First-principles data

When ThNi (Cmcm) is calculated with r2SCAN+rVV10, the maximum local magnetic moment is 0.04 μB, the magnetization is 0.04 T, the Fermi-level spin polarization magnitude is 15 % and the energetic preference for ferromagnetism over the lowest-lying alternative ordering is 2 meV per magnetic atom. We ran r2SCAN on LaNi4Ag (F-43m) and found that its maximum local magnetic moment is 0.44 μB, its magnetization is 0.19 T, its Fermi-level spin polarization magnitude is 60 % and its energetic preference for ferromagnetism over the lowest-lying alternative ordering is 16 meV per magnetic atom. When rhombohedral TaHf2Se2S4 (R-3m, rhombohedral) is calculated with r2SCAN, the maximum local magnetic moment is 0.45 μB, the magnetization is 0.05 T, the Fermi-level spin polarization magnitude is 64 % and the energetic preference for ferromagnetism over the lowest-lying alternative ordering is 0.0 meV per magnetic atom. When Ir3S8 (R-3) is calculated with r2SCAN, the maximum local magnetic moment is 0.22 μB, the magnetization is 0.00 T and the energetic preference for ferromagnetism over the lowest-lying alternative ordering is -17 meV per magnetic atom. We ran r2SCAN on tetragonal FeLaSi (P4/nmm, tetragonal) and found that its maximum local magnetic moment is 2.42 μB, its magnetization is 0.00 T, its Fermi-level spin polarization magnitude is 0.0 % and its energetic preference for ferromagnetism over the lowest-lying alternative ordering is -152 meV per magnetic atom. When tetragonal RhLaSi (P4/nmm, tetragonal) is calculated with r2SCAN+rVV10, the maximum local magnetic moment is 0.06 μB, the magnetization is 0.03 T, the Fermi-level spin polarization magnitude is 70 % and the energetic preference for ferromagnetism over the lowest-lying alternative ordering is 5 meV per magnetic atom. When TiNi2Si2 (I4/mmm) is calculated with r2SCAN (remark: the magnetic order is undecided), the maximum local magnetic moment is 0.12 μB, the magnetization is 0.07 T, the Fermi-level spin polarization magnitude is 15 % and the energetic preference for ferromagnetism over the lowest-lying alternative ordering is 1 meV per magnetic atom. We ran r2SCAN on EuCuO2 (R-3m) (remark: the magnetic order is undecided) and found that its maximum local magnetic moment is 6.06 μB, its magnetization is 1.07 T, its Fermi-level spin polarization magnitude is 100 % and its energetic preference for ferromagnetism over the lowest-lying alternative ordering is 2 meV per magnetic atom. We ran r2SCAN on rhombohedral Mo5V2S13 (R3, rhombohedral) and found that its maximum local magnetic moment is 1.98 μB, its magnetization is 0.00 T and its energetic preference for ferromagnetism over the lowest-lying alternative ordering is -7.2 meV per magnetic atom. We ran PBE on hexagonal NpB2 (P6/mmm, hexagonal) and found that its maximum local magnetic moment is 2.09 μB, its magnetization is 0.00 T, its Fermi-level spin polarization magnitude is 0.0 % and its energetic preference for ferromagnetism over the lowest-lying alternative ordering is -50 meV per magnetic atom. In experiments on it, the saturation moment per atom is 0.1 μB (AlB2 type, approximate, magnetization). We ran r2SCAN on tetragonal InNi6Sb (I4/mmm, tetragonal) and found that its maximum local magnetic moment is 0.41 μB, its magnetization is 0.11 T, its Fermi-level spin polarization magnitude is 48 % and its energetic preference for ferromagnetism over the lowest-lying alternative ordering is 11 meV per magnetic atom. When orthorhombic Ga2Fe5Mn4Ge3 (Cmmm, orthorhombic) is calculated with r2SCAN, the maximum local magnetic moment is 3.53 μB, the magnetization is 0.00 T, the Fermi-level spin polarization magnitude is 0.0 % and the energetic preference for ferromagnetism over the lowest-lying alternative ordering is -16 meV per magnetic atom. We ran r2SCAN+rVV10 on hexagonal VLiSe2 (P63/mmc, hexagonal) (remark: the magnetic order is undecided) and found that its maximum local magnetic moment is 1.57 μB and its magnetization is 0.00 T. When tetragonal Ru2EuP2 (I4/mmm, tetragonal) is calculated with r2SCAN, the maximum local magnetic moment is 6.79 μB, the magnetization is 0.92 T, the Fermi-level spin polarization magnitude is 34 % and the energetic preference for ferromagnetism over the lowest-lying alternative ordering is 9 meV per magnetic atom. When hexagonal Co3DyB2 (P6/mmm, hexagonal) is calculated with r2SCAN (remark: 4f moments left out), the maximum local magnetic moment is 0.61 μB, the magnetization is 0.05 T, the Fermi-level spin polarization magnitude is 6 % and the energetic preference for ferromagnetism over the lowest-lying alternative ordering is -9 meV per magnetic atom. In the lab, Co3DyB2 (P6/mmm) shows a saturation moment per atom of 1.573 μB (magnetization at 4.2 K up to 7 T). We ran r2SCAN on rhombohedral RuCaF6 (R-3, rhombohedral) (remark: the magnetic order is undecided) and found that its maximum local magnetic moment is 1.19 μB, its magnetization is 0.19 T and its energetic preference for ferromagnetism over the lowest-lying alternative ordering is 0.0 meV per magnetic atom. When rhombohedral Ir3RhSr2 (R-3m, rhombohedral) is calculated with r2SCAN, the maximum local magnetic moment is 0.21 μB, the magnetization is 0.00 T, the Fermi-level spin polarization magnitude is 0.0 % and the energetic preference for ferromagnetism over the lowest-lying alternative ordering is -3 meV per magnetic atom. We ran r2SCAN on triclinic NiCuBa2N2 (P-1, triclinic) and found that its maximum local magnetic moment is 0.41 μB, its magnetization is 0.03 T and its Fermi-level spin polarization magnitude is 69 %. We ran r2SCAN on orthorhombic CoFeAs2 (Pmn21, orthorhombic) (remark: the magnetic order is undecided) and found that its maximum local magnetic moment is 1.56 μB, its magnetization is 0.21 T, its Fermi-level spin polarization magnitude is 81 % and its energetic preference for ferromagnetism over the lowest-lying alternative ordering is 2 meV per magnetic atom. We ran r2SCAN on orthorhombic Al2CuPt4Co (Amm2, orthorhombic) and found that its maximum local magnetic moment is 2.07 μB, its magnetization is 0.24 T, its Fermi-level spin polarization magnitude is 32 % and its energetic preference for ferromagnetism over the lowest-lying alternative ordering is 31 meV per magnetic atom. When Mn3Ni4Sb3 (Imm2) is calculated with r2SCAN, the maximum local magnetic moment is 3.91 μB, the magnetization is 0.92 T, the Fermi-level spin polarization magnitude is 6 % and the energetic preference for ferromagnetism over the lowest-lying alternative ordering is 100 meV per magnetic atom. We ran r2SCAN on Dy3Y2Pd2Pb (C2/m) (remark: 4f moments left out; the magnetic order is undecided) and found that its maximum local magnetic moment is 0.09 μB, its magnetization is 0.03 T, its Fermi-level spin polarization magnitude is 5 % and its energetic preference for ferromagnetism over the lowest-lying alternative ordering is 2 meV per magnetic atom. We ran PBE on cubic IrNi4Zr (F-43m, cubic) and found that its maximum local magnetic moment is 0.30 μB, its magnetization is 0.18 T, its Fermi-level spin polarization magnitude is 8 % and its energetic preference for ferromagnetism over the lowest-lying alternative ordering is 4 meV per magnetic atom. When LuThSb (I4/mmm) is calculated with r2SCAN+rVV10 (remark: the magnetic order is undecided), the maximum local magnetic moment is 0.16 μB, the magnetization is 0.00 T, the Fermi-level spin polarization magnitude is 0.0 % and the energetic preference for ferromagnetism over the lowest-lying alternative ordering is -1.5 meV per magnetic atom.